First-principles data

TaV3Pt4 (I4/mmm) by r2SCAN => calculated band-gap energy 0.00 eV
hexagonal BaSr5Zr6O18 (P-6m2) by PBEsol => calculated band-gap energy 3.34 eV
orthorhombic Ga3AlBSb5 (Imm2) by HSE06 => calculated band-gap energy 0.53 eV
rhombohedral NiSiO3 (R-3) by SCAN => calculated band-gap energy 2.84 eV
In2C3N6 (C2/m), -3% uniaxial strain along [100] by PBEsol => calculated band-gap energy 1.37 eV
Pt2AgS3 (P-3m1) by HSE06 => calculated band-gap energy 1.00 eV
trigonal Sr3Ga3Ge2SbO14 (P321), +3% biaxial strain in the (0001) plane by evGW@r2SCAN => calculated band-gap energy 6.03 eV
CuCNSe (P63mc) by HSE06 => calculated band-gap energy 3.13 eV
orthorhombic InAsO4 (Cmmm) by LDA => calculated band-gap energy 0.00 eV
tetragonal W2Mo2SiGe7 (I4mm) by r2SCAN => calculated band-gap energy 0.00 eV
rhombohedral Cs3KPb4O6 (R3) by evGW0@PBEsol => calculated band-gap energy 2.75 eV
matlockite-type BaFCl, +3.6% shear strain between [001] and [110] by HSE12s => calculated band-gap energy 6.90 eV
ZrSSe (P-3m1), on the lattice of PtSSe by LDA (remark: doubtful: it relaxed to a cell whose proportions differ from the given one's by over 8%) => calculated band-gap energy 0.00 eV; vs experiment: ZrSSe (P-3m1): band gap 1.46 eV (single crystal, n-type, approximate)
B20 RuGe (P213), -2% uniaxial strain along [001] by SOGGA (remark: doubtful: the gap is so narrow that the bands may be crossed or inverted) => calculated band-gap energy 0.06 eV; vs experiment: unstrained RuGe (B20 cubic, P213): band gap 0.15 eV (ceramic, electrical resistivity)
orthorhombic Hf5Cr (Cmmm) by HSE12s => calculated band-gap energy 0.00 eV
hexagonal LaCu2Ni3 (P6/mmm) by HSE06 => calculated band-gap energy 0.00 eV; vs experiment: band gap 0 eV (Haucke compound, a metal, no gap)